cubic Mg4Rh3Au (Im-3m) was studied in DFT (r2SCAN), where its mean density of states in a window of roughly ±0.4 eV centred on E_F equals 0.395 states/eV per atom and its energy relative to the composition-weighted average of MgRh and MgAu in their Pm-3m forms equals -36.74 meV per atom.
Within DFT (r2SCAN), epsilon-Ti2N (P42/mnm) (+3.6% biaxial strain in the (001) plane) is found to have an electron-phonon resistivity at 300 K of 33.8 micro-ohm cm.
Within WC, CsAu (Pm-3m) is found to have a hole effective mass m_h* harmonically averaged over directions of 0.111 mₑ.
Measurements on unstrained InP (F-43m) find a hole mobility of 150 cm²/(V s) (295 K). Measurements on unstrained InP (cubic, F-43m) find an electron mobility of 4600 cm²/(V s) (300 K). InP (+1.2% uniaxial strain parallel to [110]) was studied in PBEsol on HSE06 bands with spin–orbit coupling, where its electron mobility averaged over all directions at 300 K equals 3798 cm2/V·s, its μ_e along the stress axis at 300 K equals 3808 cm2/V·s, its mean transverse electron mobility (⊥ to the loading axis, 300 K) equals 3793 cm2/V·s, its directionally averaged hole mobility at 300 K equals 196.4 cm2/V·s, its hole mobility along the stress direction at 300 K equals 131.0 cm2/V·s and its average μ_h normal to the stress axis at 300 K equals 229.1 cm2/V·s.